Simulation summary

| Compound | Space group | Case | Functional | Remark | Result | observed |
|---|---|---|---|---|---|---|
| tetragonal ThOTe | P4/nmm | - | r2SCANh | it relaxed far from the starting structure | calculated Eg (direct) 1.59 eV | optical gap = 1.45 eV (at an unstated temperature, by optical absorption, on a single crystal) |
| rock-salt RbF | - | - | r²SCAN | - | νTO(Γ) 157 cm-1 | zone-centre TO phonon = 156 cm⁻¹ (infrared reflectivity oscillator fit) |
| cubic AlV4S8 | F-43m | - | r2SCAN+rVV10 | - | unit-cell parameter a 9.656 Å | a = 9.688 Å (single crystal, single-crystal X-ray diffraction) |
| M'-type YTaO4 | - | on the r2SCAN structure | G0W0 from r2SCAN | - | calculated energy band gap 6.30 eV | optical gap = 5.1 eV (at an unstated temperature, from absorption and luminescence, on a powder) |
| C49 ZrSi2 | - | - | PET-MAD (a learned potential that was trained on r2SCAN), at its own relaxed structure and not DFT's | - | average volume per atom 16.7 Å^3/atom | volume = 16.79 Å³/atom (diffraction) |
| CeRu4Sb12 | Im-3 | - | r2SCAN+rVV10 | in its own antiferromagnetic order | net spin moment 0.00 μ_B/atom | - |
| delafossite LaCuO2 | - | - | r2SCAN0 | the highest of several in any direction | zone-center LO phonon frequency 719 cm-1 | - |
| CuAl2O4 | Fd-3m | - | rVV10 | - | heat of formation -2.43 eV/atom | formation enthalpy = -1824 kJ/mol, or -2.701 eV/atom (powder, DSC of the reaction with CO) |
| kyawthuite (BiSbO4) | C2/c | - | PBEsol | - | average volume per atom 13.1 Å^3/atom | volume = 12.86 Å³/atom (293 K, diffraction) |
| monoclinic CsBa2SnS4Cl | P21/c | - | HSE06+D3 | - | heat of formation -1.84 eV/atom | - |
| KGaSnSe4 | I222 | - | LDA | - | unit-cell parameter a 6.339 Å; lattice constant b 7.899 Å; lattice constant c 7.904 Å | - |
| SmRh2 | Fd-3m | - | PBE | - | heat of formation -0.68 eV/atom | formation enthalpy = -197 kJ/mol (by direct synthesis calorimetry) |
| cubic ZrO2 | - | - | PBE0 | - | νTO(Γ) 254 cm-1 | zone-centre TO phonon = 354 cm⁻¹ (fluorite) |
| A-La2O3 | - | - | revTPSS | - | heat of formation -3.44 eV/atom | formation enthalpy = -1793.7 kJ/mol (A-type hexagonal) |
| Cd4As2Br3 | Pa-3 | on the r2SCAN+rVV10 structure | G0W0 and the Wannier-Mott model, for the lowest exciton, which may be dark or indirect | with the binding by the Wannier–Mott model | calculated optical gap E_opt 2.03 eV | - |
| orthorhombic Ba2BiFeS5 | Pnma | - | r2SCAN+D3 | - | unit-cell parameter a 12.109 Å; lattice constant b 8.882 Å; lattice constant c 8.856 Å | a = 12.121, b = 8.913, c = 8.837 Å (293 K, diffraction, on the paper's own axes) |
| B33 ZrNi | - | - | r2SCAN+rVV10 | - | average volume per atom 16.4 Å^3/atom | volume = 16.65 Å³/atom (diffraction) |
| antifluorite Be2B | - | - | PBE | - | isotropic shear modulus 113 GPa; E_iso 270 GPa; orientation-averaged Poisson's ratio 0.193; elastic stiffness constant C11 263 GPa; elastic stiffness constant C12 89.1 GPa; elastic stiffness constant C13 89.1 GPa | shear modulus = 130 GPa (ceramic, contains BeO and BeB2 impurities, some porosity) |
| tetragonal HoVO4 | I41/amd | - | PBE+D3 | - | unit-cell parameter a 7.111 Å; lattice constant c 6.265 Å | a = 7.123, c = 6.289 Å (zircon, powder XRD) |
| monoclinic CrCl3 | - | - | r2SCAN+D3 | D3 may have made this false | calculated energy band gap 2.38 eV | optical gap = 3.1 eV (monoclinic layered, optical transmission) |
| hexagonal NbCo3 | P63mc | - | PBEsol | - | lattice constant c 15.215 Å | - |
| jamesonite (Pb4FeSb6S14) | - | - | PBE+U | it relaxed far from the starting structure | net spin moment 0.16 μ_B/atom | - |
| rhombohedral BiFeO3 | R3c | - | PBEsol | - | calculated Eg (direct) 0.86 eV | - |
| 211 MAX phase V2AlC | - | - | BEEF-vdW | - | longitudinal acoustic velocity (vL) 8.47 km s⁻¹; shear wave velocity 5.21 km s⁻¹; Debye temp. 746 K | longitudinal speed of sound = 7.989 km/s (polycrystal, ultrasonic speeds of sound), transverse speed of sound = 4.913 km/s (polycrystal, ultrasonic speeds of sound), Debye temperature = 696 K (polycrystal, from elastic constants, ultrasonic speeds of sound) |